| formula | space group | case | experimental value | functional | result |
|---|---|---|---|---|---|
| Ti6IrCo | I4/mmm | - | - | BEEF-vdW | theoretical band-gap energy 0.00 eV |
| HfTa2Mn3 | No. 139 | I4/mmm order with 67% unlike pairs | - | MACE-MPA-0 (machine-learned potential) | ΔEf -0.26 eV per atom |
| NaNi2In2 | C2/m | on the lattice of SrNi2In2 | - | HSE06 | mean density of states in a window of roughly ±0.2 eV centred on EF 0.412 states/eV per atom; polycrystalline shear modulus in the Voigt-Reuss-Hill approximation 19.27 GPa; E_VRH 48.93 GPa; Poisson's ratio (Hill) 0.270; longitudinal acoustic velocity (polycrystalline average) 3.264 km s⁻¹; polycrystalline shear wave velocity 1.834 km s⁻¹ |
| Zr3Pd4Sb2As2 | No. 121 | - | - | HSE06 | theoretical Eg (direct) 1.343 eV |
| Ca4Ti3O10 | No. 139 | at 5 GPa | - | TASK | theoretical Eg (direct) 3.170 eV |
| WMoRu5Ir | No. 5 | - | - | PBEsol | mean density of states in a window of roughly ±0.4 eV centred on EF 0.844 states/eV per atom; energy relative to the Amm2 ordering 0.383 meV/atom |
| CSe2 (carbon diselenide) | No. 136 | started as P41212 | - | LDA | ΔEf 0.89 eV per atom |
| BaAlBr6 | No. 225 | - | - | MS-B86bl | theoretical band-gap energy 0.00 eV |
| K2NiF4-type C2S | No. 139 | - | - | HSE06 | theoretical Eg (direct) 6.960 eV; hole effective mass mh* harmonically averaged over directions 1.081 mₑ |
| stannite-type CZGSe | - | -1% biaxial strain in the (100) plane | unstrained Cu2ZnGeSe4 (I-42m): volume = 21.73 Å³/atom (diffraction) | SCAN | V/N 21.4 Å3/atom |
| ZrPd2Ge3 | No. 139 | - | - | PET-OMat-S (machine-learned potential) | ΔEf -0.44 eV per atom |
| orthorhombic bismuth triselenide | No. 62 | -1.5% biaxial strain in the (001) plane | Bi2Se3 (Pnma): a = 11.83, b = 4.09, c = 11.62 Å (diffraction, on the paper's own axes); unstrained Bi2Se3 (R-3m): density = 7.51 g/cm³ (298 K) | r²SCAN | cell length a 12.17 Å; lattice parameter b 4.074 Å; cell parameter along the c axis 11.74 Å; calculated density 7.469 g/cm^3; average nearest-neighbor distance 2.767 Å; shortest Se–neighbor distance in the first coordination shell 2.715 Å |